Q: What does r²SCAN give for orthorhombic TaNbN₃ (tantalum niobium nitride) in #62?
A: The net magnetic moment is 0.00 μB/atom.

Task: estimate the r2SCAN+rVV10 result for orthorhombic HgTlAs (mercury thallium arsenide) in #62.
Answer: density 10.47 g/cm³, energy above competing phases 42 meV/atom, cohesive energy 2.04 eV/atom and states at Fermi level 0.04 per eV per atom

Q: What does r²SCAN give for tetragonal ThPa₂U intermetallic in #139?
A: The formation energy is 0.17 eV/atom.

Q: What does r²SCAN give for rhombohedral Ba₂PbV₂O₈ (barium lead vanadium oxide) in #166?
A: The density is 5.85 g/cm³, the energy above competing phases is 25 meV/atom and the cohesive energy is 5.76 eV/atom.

Q: What does r²SCAN give for orthorhombic KNaAg₂O₄ (potassium sodium silver oxide) in #59?
A: The bulk modulus is 41 GPa.

Q: What does vdW-DF3-opt2 give for DyAgS2 in P-3m1 (remark: 4f moments left out)?
A: The net magnetic moment is 0.00 μB/atom.

Task: estimate the r2SCAN+rVV10 result for orthorhombic CaN₆ in #70.
Answer: density 2.28 g/cm³, energy above competing phases 65 meV/atom and cohesive energy 4.69 eV/atom
When it is measured, the density is 2.2 g/cm³.

Task: estimate the r2SCAN+rVV10 result for TiOF in P4/mmm.
Answer: formation energy -3.43 eV/atom

Q: What does HSE06 give for tetragonal Li₂AuF₅ (lithium gold fluoride) in #140?
A: The volume is 15.1 Å³/atom.

Q: What does r2SCANh give for TlLaMo2O8 in I-4?
A: The theoretical least direct gap is 3.26 eV, the density is 6.00 g/cm³ and the energy above competing phases is 24 meV/atom.

Q: What does r2SCAN+U give for cubic Cs₂FeAlO₄ (cesium iron aluminum oxide) in #216?
A: The formation energy is -2.27 eV/atom.

Q: What does r²SCAN give for orthorhombic Ba₃SrCuO₅ (barium strontium copper oxide) in #63?
A: The volume is 18.6 Å³/atom.

Q: What does r²SCAN give for trigonal BaSb₂O₆ in #162?
A: The formation energy is -2.07 eV/atom.

Q: What does r2SCAN+rVV10 give for orthorhombic Na₂AgSb (sodium silver antimonide) in #63?
A: The formation energy is -0.42 eV/atom.

Task: estimate the HSE06 result for Cs5Sc2Ga3S10 in C2/c.
Answer: formation energy -1.44 eV/atom

Task: estimate the r²SCAN result for orthorhombic Na₂CaCuF₇ (sodium calcium copper fluoride) in #65.
Answer: formation energy -2.89 eV/atom

Task: estimate the r²SCAN result for tetragonal Mn₂RbNTe in #107.
Answer: density 4.98 g/cm³, energy above competing phases 298 meV/atom and cohesive energy 3.40 eV/atom

Q: What does the learned potential PET-OMATPES, at its own relaxed structure and not DFT's give for CoP2O6 in C2?
A: The volume in a learned potential, at its own relaxed structure is 12.81 Å³ per atom, the formation energy in a learned potential, at its own relaxed structures is -2.061 eV per atom and the energy above rivals in a learned potential, at its own relaxed structures is 35 meV per atom.
When CoP2O6 (C2/c) is measured, the volume is 11.84 Å³/atom (diffraction).

Task: estimate the r2SCAN+rVV10 result for tetragonal KNi₄Te₄ (potassium nickel telluride) in #139.
Answer: density 6.50 g/cm³, energy above competing phases 51 meV/atom, cohesive energy 3.71 eV/atom and states at Fermi level 0.55 per eV per atom

Task: estimate the r²SCAN result for hexagonal LaPt₅ intermetallic in #191.
Answer: density 16.40 g/cm³ and states at Fermi level 0.68 per eV per atom

Task: estimate the r2SCAN+rVV10 result for trigonal RaSr₂Br₆ (radium strontium bromide) in #164.
Answer: density 4.58 g/cm³, energy above competing phases 32 meV/atom and cohesive energy 4.03 eV/atom

Q: What does r²SCAN give for monoclinic Sr₂MnZrO₆ (strontium manganese zirconium oxide) in #12?
A: The net magnetic moment is 0.00 μB/atom.

Task: estimate the r2SCAN+rVV10 result for orthorhombic FrCuNpTe₃ (francium copper neptunium telluride) in #63.
Answer: formation energy -1.00 eV/atom

Task: estimate the HSE06 result for rhombohedral Zr₆SiI₁₂ in #148.
Answer: theoretical band gap 0.34 eV